Calculated properties

| Compound | Space group | Theory | Atomic volume [A^3/atom] | measured |
|---|---|---|---|---|
| orthorhombic LaGaO3 | Pnma | BLYP | 12.7 | volume 11.74 Å³/atom (diffraction) |
| rock-salt CrN | Fm-3m | optB86b-vdW | 8.6 | volume 8.92 Å³/atom (diffraction) |
| C54-titanium disilicide | - | r2SCAN+rVV10 | 13.9 | volume 14.14 Å³/atom (diffraction) |
| tetragonal ThOTe (thorium oxide telluride) | P4/nmm, #129 | revTPSS | 21.5 | volume 21.47 Å³/atom (diffraction) |